According to WC, MgSn3Se4 in Pm-3m has a V/N of 25.8 Å3/atom.

According to DFT-PBEsol, PtCu in C2/m has a V/N of 13.3 Å3/atom.

At the DFT-PBE level, GeO12Si4Sn in C222, no. 21 shows a V/N of 15.6 Å3/atom.

At the PET-OMat-S (machine-learned potential) level, ordered In0.4Ga0.2Al0.4Sb in R3m, no. 160 shows a V/N of 32.6 Å3/atom.

According to DFT-PBEsol, YV6Sn6 in P6/mmm has a V/N of 18.2 Å3/atom.

Experiment gives HfN (Fm-3m) a volume of 11.53 Å³/atom (diffraction). According to DFT-PBE, rock-salt hafnium nitride has a V/N of 11.7 Å3/atom.

According to DFT-PBEsol, CuFe in R-3m, no. 166 has a V/N of 11.3 Å3/atom.

At the PET-MAD-S 1.6 (machine-learned potential) level, AlGaH9In in P3m1, no. 156 shows a V/N of 11.4 Å3/atom.

At the PET-OMAD-S (machine-learned potential) level, C3Nb4 in Fmmm, no. 69 shows a V/N of 12.3 Å3/atom.

According to DFT (LDA), ordered Cd0.5Zn0.5Te in P3m1, no. 156 has a V/N of 30.4 Å3/atom.

According to DFT-PBE, Al3GaIn2P6 in P31m, no. 157 has a V/N of 22.6 Å3/atom.

According to SevenNet-l3i5 (machine-learned potential), ordered Ta0.5Nb0.5MoIr2Si2 in Pm, no. 6 has a V/N of 14.8 Å3/atom.

At the DFT-PBE level, Al2As3Ga4NP2 in C2, no. 5 shows a V/N of 20.1 Å3/atom.

According to PET-OMat-S (machine-learned potential), ordered CdS0.2Se0.4Te0.4 in Cm, no. 8 has a V/N of 31.5 Å3/atom.

According to DFT-PBEsol, As3BiCu4S4 in Pm, no. 6 has a V/N of 20.0 Å3/atom.

According to SevenNet-0 (machine-learned potential), ordered HgSe0.5S0.5 in P-4m2, no. 115 has a V/N of 28.9 Å3/atom.